| compound | symmetry | case | experiment | method | remark | result |
|---|---|---|---|---|---|---|
| TiTaCN | R3m | - | - | r²SCAN+rVV10 | doubtful: it includes the strain energy of another functional's geometry | formation energy per atom -1.3 eV per atom |
| CoPd3Si4 | Pm | at 8 GPa | - | r²SCAN+rVV10 | - | density of electronic states g(E) within roughly 0.2 eV on either side of the Fermi level 0.258 states/eV per atom |
| monoclinic Ti₃SiS₈ | C2/m, No. 12 | - | - | GFN1-xTB (tight binding) | - | volume per atom 17 Å^3/atom |
| AgBSe2 | Cm | at 5 GPa | - | optB88-vdW | - | density of electronic states g(E) within roughly 0.2 eV on either side of the Fermi level 0.355 states/eV per atom; Fermi velocity averaged over the Fermi surface 3.970 10⁵ m/s |
| hexagonal tungsten carbide | - | (0001)-plane biaxial strain: -3% | - | PET-OMat-S (machine-learned potential) | - | frequency of the lowest Γ-point optical mode (negative values denote imaginary frequencies) 607.4 cm-1 |
| cubic cadmium metavanadate (CdV₂O₆) | Fm3̄m, No. 225 | under 5 GPa | CdV2O6 (C2/m) at ambient pressure: volume 12.01 Å³/atom (diffraction) | LDA | - | volume per atom 11 Å^3/atom |
| trigonal VTa₂CN₂ | P3m1, No. 156 | - | - | PET-MAD-S 1.6 (machine-learned potential) | - | bulk modulus B 282 GPa |
| monoclinic ordered Mo₀.₅W₀.₅B₄ | C2/m, No. 12 | +1.2% [001] uniaxial strain | - | GGA-PBEsol | - | cell length a 7.581 angstrom; b-axis length 2.943 angstrom; lattice constant c 7.690 angstrom; ρ 7.171 g cm⁻³; average distance from each atom to its closest neighbor 1.872 angstrom; shortest B–neighbor distance in the first coordination shell 1.787 angstrom |
| tetragonal CdZn₂S₂Se | I4̄m2, No. 119 | - | - | Stillinger-Weber (force field) | - | volume per atom 23 Å^3/atom |
| Pt2CuAl | P4/mmm | +1.5% uniaxial strain along [110] | - | GGA-PBE | - | density of electronic states g(E) within roughly 0.2 eV on either side of the Fermi level 0.188 states/eV per atom; Fermi velocity averaged over the Fermi surface 5.783 10⁵ m/s; energy relative to the unstrained structure 1.577 meV per atom; axial stress under uniaxial loading (tensile positive) 3.095 GPa |
| kesterite-type copper magnesium tin sulfide | - | (001)-plane biaxial strain: +3% | - | GGA-PBE | - | cell length a 5.675 angstrom; lattice constant c 10.72 angstrom; ρ 3.832 g cm⁻³; average distance from each atom to its closest neighbor 2.375 angstrom; shortest Mg–neighbor distance in the first coordination shell 2.478 angstrom; maximum first-shell Mg–neighbour separation r_max 2.478 angstrom |
| rhombohedral CoPd | R3̄m, No. 166 | - | CoPd (phase not stated): ordered moment 2 μB (for Co, neutron diffraction) | LDA | - | density of electronic states g(E) within roughly 0.2 eV on either side of the Fermi level 1.099 states/eV per atom; Fermi velocity averaged over the Fermi surface 3.562 10⁵ m/s; spin polarization near E_F -73.55 %; highest spin moment of any atom 1.918 μB |
| tetragonal tungsten trioxide (WO₃) | P4̄2₁m, No. 113 | +0.5% [110] uniaxial strain | unstrained WO3 (P21/c): volume 13.22 Å³/atom (diffraction) | GGA-PBEsol | - | volume per atom 14 Å^3/atom |
| cubic Fe₃Pd | Pm3̄m, No. 221 | - | - | PW91 | not the ground state; doubtful: the cells may be in different spin or electronic states, so their differences needn't come from the stated change | magnetic moment per atom 2.1 μ_B/atom |
| zinc indium sulfide (ZnIn₂S₄) | - | sheet, biaxially strained in plane by +2.4% | - | GGA-PBE | - | average distance from each atom to its closest neighbor 2.465 angstrom; thickness between the outermost atoms 9.394 angstrom; shortest Zn–neighbor distance in the first coordination shell 2.327 angstrom; maximum first-shell Zn–neighbour separation r_max 2.327 angstrom |
| tetragonal calcium lanthanum sulfide (CaLa₂S₄) | I4̄2d, No. 122 | - | CaLa2S4 (Th3P4 type, I-43d): band gap 2.7 eV (powder) | HSE06@PBE | - | calculated band gap 3.1 eV |
| orthorhombic ordered W₀.₅Mo₀.₅S₂ | Pmma, No. 51 | under 1 GPa | - | PBE+D3(BJ) | - | volume per atom 17 Å^3/atom |
| BaVO2S | Pmm2 | spins ferromagnetic | - | GGA-PBEsol | - | calculated band gap 0.0 eV |
| alpha-germanium telluride | R3m, No. 160 | (112̄0)-plane biaxial strain: +1.6% | - | HSE06@PBE | - | calculated E_g^dir 0.891 eV |
| hexagonal MoSeTe | P6̄m2, No. 187 | (0001)-plane biaxial strain: -2% | - | LDA | - | calculated band gap 0.4 eV |
| orthorhombic Ba₂SrTi₃O₉ | Pmm2, No. 25 | +2% strain along [010], no Poisson relaxation | - | MACE-MPA-0 (machine-learned potential) | without LO-TO splitting | top zone-centre optical mode 699 cm-1 |
| rhombohedral CdHgSSe | R3m, No. 160 | -1.5% strain along [0001], no Poisson relaxation | - | MACE-MPA-0 (machine-learned potential) | - | energy relative to the unstrained structure 1.572 meV per atom; axial stress under uniaxial loading (tensile positive) -1.177 GPa |
| monoclinic SnGeSi₂O₈ | Pm, No. 6 | (010)-plane biaxial strain: -1% | - | HSE06@PBE | - | calculated E_g^dir 3.989 eV |
| monoclinic ordered SnSe₀.₂Te₀.₈ | C2/m, No. 12 | at the lattice parameters of Pb₅SeTe₄ | - | GGA-PBE | - | calculated band gap 0.2 eV |